Computed values

[HSE06@PBE] Ga2AlP3 (gallium aluminum phosphide) in #44, neutral antisite phosphorus on the aluminum sublattice, 30-atom cell: calculated widest gap near the Fermi level = 1.293 eV, calculated gap between filled and empty levels = 0.469 eV
[PET-MAD-S 1.6 (machine-learned potential)] Ti2Nb2CN3 in I4/mmm: volume = 10.4 Å³ per atom
[RPBE] ordered Sn0.5Ge0.5O2(001) slab in #14, 4.9 Å film: ionization potential = 7.05 eV
[HSE06@PBE] ordered In0.25Ga0.75Se in #156: calculated widest gap near the Fermi level = 1.233 eV, calculated gap between filled and empty levels = 1.233 eV
[r²SCAN] NbN (niobium nitride) in #109: calculated band gap = 0.50 eV [measured: NbN (phase not stated): band gap = 0 eV (a metal, no gap)]
[LDA] AsSb3STe2Se3 in Cm, Si substituting for Sb (next to 2 S, 2 Se and 1 Te), 1 in 9 (remark: doubtful: it includes the strain energy of another functional's geometry): substitution energy = 0.74 eV
[GGA-PBEsol] B2 MnRh(110) slab, 16.9 Å film: work function = 4.62 eV
[GGA-PBE] Sc5InN6 in C2/m, (100) surface, 9.5 Å film (remark: doubtful: it includes the strain energy of another functional's geometry): surface energy = 2.71 J/m²
[GGA-PBE] tetragonal gamma-AlLiO2(001) slab, 9.4 Å film: ionization potential = 6.28 eV
[r²SCAN] GeO12Si2Sn3 in #3: density = 3.956 g/cm³, mean distance to the nearest neighbour = 1.725 Å, lattice constant a = 5.103 Å, lattice constant b = 5.688 Å, lattice constant c = 9.814 Å, β of the conventional cell = 93.95 °
[optB86b-vdW] ordered Mg0.75Cd0.25, (0001)-oriented slab, about 10 Å thick: work function = 4.02 eV
[r²SCAN] HfVSi in P4/nmm: density of states within about 0.4 eV of the Fermi level = 0.442 states/eV per atom
[PET-MAD-S 1.6 (machine-learned potential)] ordered ThAs0.25P0.75 in #229: volume = 22.9 Å³ per atom
[LDA] orthorhombic GeSe, two-dimensional crystal, 1 layer: electron affinity = 3.70 eV [measured: GeSe (Pnma): electron affinity = 4.27 eV (ionisation energy less the band gap)]
[LDA (VWN)] intermetallic RuNiAl2(110) slab in #123, 12.6 Å film (remark: doubtful: it includes the strain energy of another functional's geometry): surface energy = 2.32 J/m²
[GGA-PBE] Al2Cs2O3S in #166 (remark: doubtful: the cell and its end members may not have kept one structure): energy of mixing from CsAlO2 and CsAlS2 in the Fd-3m structure = -50.01 meV/atom
[GGA-PBE] TiRuSi (titanium ruthenium silicide) in #62, (001) facet, 3.6 Å film: work function = 3.91 eV
[GGA-PBEsol] ordered Sb2Se1.5Te1.5(110) slab in #2, 7.0 Å film: calculated band gap = 0.66 eV [measured: bulk Sb2Se1.5Te1.5 (alloy): optical gap = 0.09 eV (optical properties)]
[HSE] ClScTe, two-dimensional crystal, under +1% of biaxial strain in its plane (remark: doubtful): ionization potential = 4.98 eV
[AM05] BaMg2Bi2 in P-3m1: calculated widest gap near the Fermi level = 0.469 eV, calculated gap between filled and empty levels = 0.469 eV
[PET-OMat-S (machine-learned potential)] intermetallic PtFe in #166: volume = 14.1 Å³ per atom [measured: PtFe (P4/mmm): volume = 13.70 Å³/atom (diffraction)]
[GGA-PBEsol] LaSbTe in P4/nmm, (100) surface, 8.7 Å film: electron affinity = 4.22 eV
[PBE+rVV10L] Cu2FN in #115: density of states within about 0.4 eV of the Fermi level = 0.377 states/eV per atom
[GGA-PBEsol] Ag6AlSb (silver aluminum antimonide) in #25: volume = 17.5 Å³ per atom